Computed values

Compound; Symmetry; System; Functional; V/N [Å³/atom]; expt.
rhombohedral Mg2O5Y2; R-3m; -; r2SCAN; 12.7; -
trigonal O5Sc2Zr; P31m; -; r2SCAN; 11.9; -
monoclinic O4Zn2Zr; Pc; -; r2SCAN; 11.6; -
Mg2SiO4; I-42d; -; r2SCAN; 11.1; Mg2SiO4 (Pnma): volume = 10.37 Å³/atom (295 K, diffraction)
tetragonal O4Ti3; P42/mnm; -; r2SCAN+U; 10.7; -
monoclinic S7Te; P21/c; -; r2SCAN+rVV10; 28.1; -
monoclinic GeMoO4; C2/m; -; r2SCAN; 10.2; -
tetragonal Pd5Te4; P4/mmm; -; r2SCAN+rVV10; 24.1; -
orthorhombic HfS5Zn3; Pmn21; -; r2SCAN+rVV10; 20.1; -
monoclinic LiMnOs3; C2/m; -; r2SCAN; 14.6; -
tetragonal MoSe3Y; P4/mmm; -; r2SCAN+rVV10; 22.3; -
triclinic BaCrMnO6; P-1; -; r2SCAN+U; 14.4; -
orthorhombic Mo4N3; Imm2; -; r2SCAN+rVV10; 11.1; -
triclinic AlScSe5Zr; P-1; -; r2SCAN+rVV10; 24.8; -
FeCuC; C2/m; -; r2SCAN; 10.9; -
WO2Cl2; Pmc21; -; r2SCAN+U+rVV10; 20.6; -
monoclinic Ga2HfO5; P2/m; -; r2SCAN; 11.9; -
La3MoO6; P63/mcm; -; r2SCAN; 18.6; -
tetragonal NSbSc; I4/mmm; -; r2SCAN+rVV10; 18.2; -
triclinic Fe2GaGe2SiY2; P1; nonmagnetic calculation; r2SCAN; 17.2; -
orthorhombic GaO6SbTi; Imm2; -; r2SCAN+rVV10; 10.6; -
Fe7Al8; C2221; -; r2SCAN; 13.3; -
rhombohedral IrNi6; R-3; -; r2SCAN; 11.2; -
cubic AlFe3Ni24Si4; Pm-3m; -; r2SCAN; 10.7; -
orthorhombic F7PtTi; Ama2; -; HSE06+D3; 13.8; -
RuSi2O6; P21/c; -; r2SCAN; 12.4; -
monoclinic Ir2O7W; P21; -; r2SCAN+rVV10; 11.0; -
tetragonal MnNb15O11; P4/mmm; -; PBEsol; 13.2; -
orthorhombic In3NbS6; Imm2; -; r2SCAN+rVV10; 22.2; -
tetragonal SbSr2; I4/mmm; -; r2SCAN+rVV10; 37.1; volume = 36.29 Å³/atom (diffraction)
orthorhombic Mg3O2S; Pmm2; -; r2SCAN+rVV10; 14.1; -
orthorhombic F2Ni; Pbcn; -; r2SCAN+U; 10.9; F2Ni (P42/mnm): volume = 11.11 Å³/atom (diffraction)